DFT results

PBE+D3(BJ) predicts that Mo4S5Se3 (space group Cm) (under biaxial strain of -1.2% in the (100) plane) has a cell parameter a of 25.34 Å, a unit-cell parameter b of 3.157 Å, a c-axis length of 5.466 Å, a mass density of 6.073 g/cm^3, an average nearest-neighbor distance of 2.423 Å and a minimum first-shell coordination distance d_min of S of 2.389 Å.
PBEsol gives ReFe2Si (space group Fm-3m) a mass density of 11.62 g/cm^3, an average nearest-neighbor distance of 2.474 Å, a cell parameter a of 5.713 Å and an avg. NN distance at the Re site (8 neighbors) of 2.474 Å.
PBEsol predicts that a 2D form of AgGaSSe (constrained to the InGaSSe lattice) has a density of states N(E) averaged over approximately E_F ± 0.2 eV of 0.583 states/eV per atom.
SevenNet-l3i5 (machine-learned potential) gives Cd2SeTe (space group R3m) (under biaxial strain of +2% in the (0001) plane) a mean atomic volume of 34 Å³ per atom.
r2SCAN gives TaWAs2 (space group Pmm2) a minimum optical phonon frequency ω_min at the Γ point (imaginary modes negative) of 77.66 cm-1.
PBE predicts that BaSrMg4Bi4 (space group P-3m1) has an E_form of -0.6 eV/atom.
PBEsol gives ScGa2AlO6 (space group Cm) (remark: doubtful) a hole effective mass (harmonic mean over directions) of 3.550 m_0.
PBE gives WVO4 (space group Cmmm) (uniaxial [100] strain of +2.4%) a mean atomic volume of 11 Å³ per atom.
r2SCAN gives MgZn3SSe3 (space group Pm) (under biaxial strain of +2% in the (001) plane) a hole effective mass (harmonic mean over directions) of 0.371 m_0, a strain energy per atom of 3.893 meV/atom and a mean biaxial stress (tension positive) of 1.371 GPa.
PBEsol predicts that Pb2ZrSnO6 (space group P4/mmm) (external pressure of 8 GPa) has an electron effective mass of 0.27 m_0.
PBE+U predicts that lithium cobalt dioxide (space group P4/mmm) has a density of states N(E) averaged over approximately E_F ± 0.2 eV of 0.242 states/eV per atom, a Fermi-surface average of v_F of 3.457 10⁵ m/s, a spin polarization near E_F of -26.67 % and a largest atomic spin magnetic moment of 2.937 Bohr magnetons.
PBE predicts that a sheet of SnS has a conduction band minimum below the vacuum level of 3.1 eV.
SevenNet-0 (machine-learned potential) predicts that SnSiC2 (space group R3m) has an elastic stiffness constant C44 of 80.05 GPa.
PBEsol gives Ti3Ni3Ga2B (space group Amm2) a density of states N(E) averaged over approximately E_F ± 0.2 eV of 0.741 states/eV per atom.
EAM (force field) predicts that NiAgCu2 (space group P2/m) has a Hill-averaged shear modulus G_H of 22.67 GPa, a polycrystalline Young's modulus (Hill) of 63.80 GPa, a polycrystalline Poisson's ratio ν (Hill average) of 0.407, a longitudinal acoustic velocity (polycrystalline average) of 3.977 km s⁻¹, a transverse sound velocity v_t of the polycrystalline aggregate of 1.575 km s⁻¹ and a θ_D from the mean sound velocity of 224.0 K.
GW (G0W0 from PBE) gives BaPbTi2O6 (space group Amm2) a calculated direct gap E_g,dir of 3.612 eV.
PBEsol0 gives Cd3ZnS4 (space group P-43m) (external pressure of 1.5 GPa) a calculated direct gap E_g,dir of 2.926 eV.
PET-OMAD-S (machine-learned potential) predicts that Hg2TeS (space group P4/mmm) has an E_form of 0.0 eV/atom.
PBEsol gives Li3In (space group I4/mmm) a cell parameter a of 4.106 Å, a c-axis length of 8.495 Å, a mass density of 3.146 g/cm^3 and an average nearest-neighbor distance of 2.903 Å.
rev-vdW-DF2 predicts that a 2D form of GeSb2Se4 (+1% in-plane uniaxial strain perpendicular to the shortest lattice vector) (remark: doubtful: the gap is so narrow that the bands may be crossed or inverted) has a calculated band gap of 0.0 eV.
r²SCANh predicts that Ga2AlSb3 (space group P3m1) (P3m1-type order, 17% pairs of dissimilar atoms) has a calculated direct gap E_g,dir of 0.888 eV.
LDA gives gamma′-Fe3NiN a net spin moment of 1.1 μB per atom. As measured, it has a saturation moment per atom of 1.44 μB.
PBEsol predicts that β-disodium disulfide (space group P63/mmc) (under biaxial strain of -0.5% in the (0001) plane) has a mean atomic volume of 21 Å³ per atom. In experiments on unstrained NaS (R-3m), the volume is 26.23 Å³/atom (diffraction).
PBE+D3 gives bismuth monotelluride (space group P-3m1) a bulk modulus B of 36 GPa.
PET-MAD-S 1.6 (machine-learned potential) gives rhombohedral caesium lead fluoride a mean atomic volume of 22 Å³ per atom. In experiments on CsPbF3 (R3c), the volume is 21.84 Å³/atom (diffraction).
r2SCAN predicts that AuPb2Sn2 (space group Ccc2) has a mean atomic volume of 27 Å³ per atom.
PET-MAD-S 1.6 (machine-learned potential) gives Pb2HfTiO6 (space group Pmm2) (-0.5% biaxial strain in the (001) plane) a strain energy per atom of 0.506 meV/atom and a mean biaxial stress (tension positive) of -1.133 GPa.
MACE-MPA-0 (machine-learned potential) gives HfCu (space group P-6m2) an E_form of 0.2 eV/atom.
PBEsol predicts that GeV3C3Sn (space group Pmm2) (external pressure of 2 GPa) has a density of states N(E) averaged over approximately E_F ± 0.2 eV of 0.528 states/eV per atom.
MACE-MPA-0 (machine-learned potential) predicts that löllingite-type ruthenium diarsenide (external pressure of 16 GPa) (remark: without LO-TO splitting) has an ω_max(Γ) of 310 cm-1.
MACE-MPA-0 (machine-learned potential) gives GeSi2N4 (space group Pm) (+3% biaxial strain in the (001) plane) a strain energy per atom of 23.30 meV/atom and a mean biaxial stress (tension positive) of 10.54 GPa.
PET-OMAD-S (machine-learned potential) predicts that dicopper sulfide (space group Pn-3m) has a mean atomic volume of 19 Å³ per atom. In experiments on Cu2S (P43212), the volume is 15.02 Å³/atom (diffraction).